HfCu$_{6}$Zn$_{6}$ intermetallic [Immm] by r2SCAN => mean atomic volume 13.3 A^3/atom
YRuGa intermetallic [Pnma] by r2SCAN => mean atomic volume 18.9 A^3/atom
YNiGa$_{5}$ intermetallic [P4/mmm] by r2SCAN => mean atomic volume 17.2 A^3/atom
bismuth antimonide (BiSb$_{3}$) [R-3m] by r2SCAN+rVV10 => mean atomic volume 32.2 A^3/atom
nickel rhodium boride (NiRh$_{2}$B$_{2}$) [C2/c] by r2SCAN => mean atomic volume 10.0 A^3/atom
Ti3CrRu4 [P4/mmm] by r2SCAN => mean atomic volume 14.2 A^3/atom
sodium lithium iron fluoride (Na$_{4}$LiFeF$_{8}$) [Cmmm] by r2SCAN+U => mean atomic volume 13.4 A^3/atom
Rb2CeAcSe4 [P2/m] by r2SCAN+rVV10 => mean atomic volume 34.4 A^3/atom
Ag$_{6}$In$_{2}$Sn intermetallic [P-1] by r2SCAN => mean atomic volume 19.2 A^3/atom
SrPd$_{4}$In$_{2}$Al intermetallic [R-3m] by r2SCAN => mean atomic volume 19.9 A^3/atom
KAg2PSeS3 [Cm] by r2SCAN => mean atomic volume 23.5 A^3/atom
niobium ruthenium germanide (Nb$_{4}$Ru$_{7}$Ge$_{6}$) [Im-3m] by r2SCAN => mean atomic volume 15.1 A^3/atom
TiTaCuAu intermetallic [P4mm] by r2SCAN => mean atomic volume 15.8 A^3/atom
strontium palladium germanide (Sr$_{2}$Pd$_{2}$Ge) [C2/c] by r2SCAN => mean atomic volume 23.8 A^3/atom
SrAg$_{3}$In$_{4}$ intermetallic [P4/mmm] by r2SCAN => mean atomic volume 24.9 A^3/atom
rubidium barium thallium arsenide (Rb$_{2}$BaTlAs$_{2}$) [Pmc2$_{1}$] by r2SCAN+rVV10 => mean atomic volume 34.1 A^3/atom
Ra2CmO4 [Pbam] by r2SCAN => mean atomic volume 19.5 A^3/atom
Rb2CePaSe4 [P2/m] by r2SCAN+rVV10 => mean atomic volume 32.1 A^3/atom
Tb$_{6}$Ni$_{2}$Sn intermetallic [Immm] by r2SCAN => mean atomic volume 25.6 A^3/atom
Mg$_{3}$FeAl$_{12}$Si$_{4}$O$_{24}$(BO$_{3}$)$_{4}$ [Pm] by r2SCAN+U => mean atomic volume 10.9 A^3/atom
Sc$_{4}$MgNi intermetallic [F-43m] by r2SCAN => mean atomic volume 21.6 A^3/atom
Ba3TeO4Cl2 [Amm2] by r2SCAN => mean atomic volume 23.1 A^3/atom
zirconium oxide (Zr$_{4}$O) [Cmce] by r2SCAN => mean atomic volume 19.2 A^3/atom
LuPtGa intermetallic [Pnma] by r2SCAN => mean atomic volume 18.5 A^3/atom
cesium copper vanadium telluride (Cs$_{2}$Cu$_{2}$VTe$_{4}$) [C222] by r2SCAN+rVV10 => mean atomic volume 31.7 A^3/atom
Mn [R3c] by r2SCAN => mean atomic volume 14.3 A^3/atom [experiment: Mn (I-43m): volume = 12.20 Å³/atom (diffraction)]
Ba$_{3}$PtAu intermetallic [C2/m] by r2SCAN => mean atomic volume 35.6 A^3/atom
MgZnGa intermetallic [P-6m2] by r2SCAN => mean atomic volume 17.4 A^3/atom
lithium calcium manganese hydride (LiCaMnH$_{8}$) [I-4] by r2SCAN => mean atomic volume 8.3 A^3/atom
CsK$_{2}$AsF$_{6}$ [P2$_{1}$/c] by r2SCAN => mean atomic volume 19.5 A^3/atom
Ac$_{2}$MgN$_{2}$Br$_{2}$ [I4/mmm] by r2SCAN+rVV10 => mean atomic volume 21.5 A^3/atom
Ba3TiMo2O9 [C2] by r2SCAN+U => mean atomic volume 13.3 A^3/atom